First-principles data

compound & symmetry & case & theory & remark & result & lab value \\
\hline
TaNb3N4 & Pmm2 & - & DFT (r2SCAN) & - & density 9.865 g/cm^3; mean NN distance 2.223 Å & - \\
rhombohedral FeF₃ & R3̄c & - & DFT (LDA) & - & net magnetization 0.00 μ_B/atom & - \\
ReSbBr & P-6m2 & - & rVV10 & - & mean atomic volume 23.3 Å³ per atom & - \\
Pb2HfTiO6 & I4mm & - & HSE03 & - & calculated band gap E_g 3.23 eV & - \\
ScTiN₂ & P4/mmm & - & DFT (r2SCAN) & - & mean atomic volume 10.3 Å³ per atom & - \\
InCuSnBi & P3m1 & - & MACE-MPA-0 (machine-learned potential) & - & E_form 0.06 eV atom⁻¹ & - \\
Sb₁₀Te₃ & R3̄m & - & DFT (PBEsol) & - & DOS within ~0.4 eV of E_F 0.204 states/eV per atom & - \\
PdPt₃SiGe₃ & Pm & in the PdNi₃SiGe₃ lattice & DFT (r2SCAN) & - & DOS within ~0.2 eV of E_F 0.192 states/eV per atom & - \\
L12 Fe₃Al & - & - & DFT (r2SCAN) & - & net magnetization 1.80 μ_B/atom & Fe3Al (Fm-3m): saturation moment per atom 1.3 μB \\
Ba₂HfNbO₆ & P4/mmm & - & DFT (PBE) & - & E_form -3.21 eV atom⁻¹ & - \\
MgNi₄S₆ & R3̄ & - & DFT (r2SCAN) & - & cell parameter a 5.871 Å; unit-cell parameter c 16.19 Å; density 4.652 g/cm^3; mean NN distance 2.317 Å; distance from sulfur to the closest atom in its first coordination shell 2.296 Å; maximum distance from S to its first-shell neighbors 2.477 Å & - \\
ScGa₃Al₂N₆ & P3m1 & - & PET-OMAD-S (machine-learned potential) & - & mean atomic volume 11.5 Å³ per atom & - \\
ordered Mg₀.₅Zn₀.₅O & R3̄m & - & DFT (PBE) & - & calculated lowest direct bandgap 2.990 eV & Mg0.5Zn0.5O (alloy, P63mc): band gap 4.5 eV (film) \\
CsKCdSe₂ & P4̄m2 & - & DFT (PBEsol) & doubtful & mean electronic dielectric constant ε_∞ 5.534; orientationally averaged refractive index in the long-wavelength limit 2.353 & - \\
BaSrTi₂O₆ & P4/mmm & in the BaSrHf₂O₆ lattice & DFT (PBE) & - & mean NN distance 2.239 Å; average distance from the Ti site to its 6 nearest neighbors 2.083 Å & - \\
ordered Al₀.₅Ga₀.₅As & P4̄m2 & +1.6% equibiaxial strain in (001), other strain components zero & DFT (PBEsol) & doubtful & mean electronic dielectric constant ε_∞ 12.41; orientationally averaged refractive index in the long-wavelength limit 3.522 & - \\
Hg₄SSeTe₂ & Pm & under 1.5 GPa & DFT (PBEsol) & - & mean atomic volume 30.0 Å³ per atom & - \\
SiO₂ & I4̄m2 & biaxial ε_∥ = -1.5%, (100) plane & non-SCC DFTB (tight binding) & - & mean atomic volume 19.6 Å³ per atom & unstrained SiO2 (P3221): volume 13.03 Å³/atom (diffraction) \\
wurtzite ZnS & P63mc & - & DFT (PBE) & - & ε(0) 9.2 & ZnS (zincblende, F-43m): static permittivity 8.5 \\
LiInCl₄ & R3̄m & under 4 GPa & DFT (PBE) & - & calculated band gap E_g 2.17 eV & - \\
AlB₃N₂P₂ & P6̄m2 & - & DFT (LDA) & - & mean atomic volume 12.8 Å³ per atom & - \\
alpha-Si3N4 & P31c & - & PET-OMat-S (machine-learned potential) & - & mean atomic volume 10.7 Å³ per atom & volume 10.49 Å³/atom (diffraction) \\
WCo3PtNi3 & P-4m2 & +1% uniaxial strain along [110] & DFT (r2SCAN) & - & calculated band gap E_g 0.00 eV & - \\
InAlN2 & P-6m2 & - & DFT (r2SCAN) & - & hole effective mass m_h* harmonically averaged over directions 0.602 m_0 & - \\